First-principles data

According to r2SCAN, the (112) surface of YHfAu5 in P4/nmm (remark: perhaps lowered by a distortion) has a surface energy of 1.1 J m-2.

At the r2SCAN+rVV10 level, Th2In5Te2 in I4/mmm shows a ρ of 8.35 g/cm³, a decomposition energy (negative if stable) of 6 meV per atom, an E_coh per atom of 4.09 eV per atom and a DOS at E_F of 0.23 per eV per atom.

According to r2SCAN+rVV10, AlSiO2(AsO4) in P212121 has a net magnetization of 0.0 μB per atom.

At the HSE06 level, CsNdTe2 in R-3m, No. 166 (remark: 4f levels left out) shows a calculated E_g^dir of 2.70 eV and a calculated E_gap with SO coupling of 1.66 eV.

At the HSE06 level, Ag2CuTaS4 in P-42m, No. 111 shows an atomic volume of 26 A^3/atom.

At the r2SCAN level, Li2CuVS4 in I-42m shows a ρ of 2.76 g/cm³, a decomposition energy (negative if stable) of 53 meV per atom and an E_coh per atom of 3.97 eV per atom.

According to r2SCAN, NaSrCaSiO4F in Fmmm, No. 69 has a ΔE_f of -3.2 eV per atom.

At the r2SCAN level, the (001) surface of YAg2Ga in Pmma, No. 51 shows a surface energy of 0.6 J m-2.

At the r2SCAN level, the (001) surface of AgAuSe in C2/m, No. 12 shows a surface energy of 0.4 J m-2.

According to r2SCAN, SnGe20Si11 in I-42m, No. 121 has a bulk modulus B of 79 GPa.

At the r2SCAN (on a learned potential's structures, which DFT didn't relax again where its forces were small, with any size correction from that potential's own relaxations) level, triclinic tungsten trioxide shows an interstitial Cu migration barrier along the lowest-energy path of 0.63 eV.

At the PBEsol ΔSCF, scaled to measurement level, NaBa2SrCaB3N6 in C2/m, No. 12 (site: Sr) shows an estimated E_abs (Ce³⁺, lowest 4f→5d) of 2.68 eV.

At the r2SCAN level, the (110) surface of IrCd4 in Im-3m, No. 229 (remark: on (110), O next to Cd and Ir, H to Ir) shows an adsorption energy ΔE_ads of H2O dissociated into neighboring fragments, calculated with r2SCAN of -0.75 eV.

According to r2SCAN+U, the (100) surface of alpha-molybdenum trioxide in Pnma, No. 62 has a surface energy of 0.3 J m-2.

According to PBEsol, In2SeS2 in Pbcn, No. 60 has a shear elastic modulus of 22 GPa and a Young's modulus E of 61 GPa.

At the r2SCAN level, the (100) surface of TlMg3Zn8Te12 in P1, No. 1 shows a surface energy of 0.3 J m-2.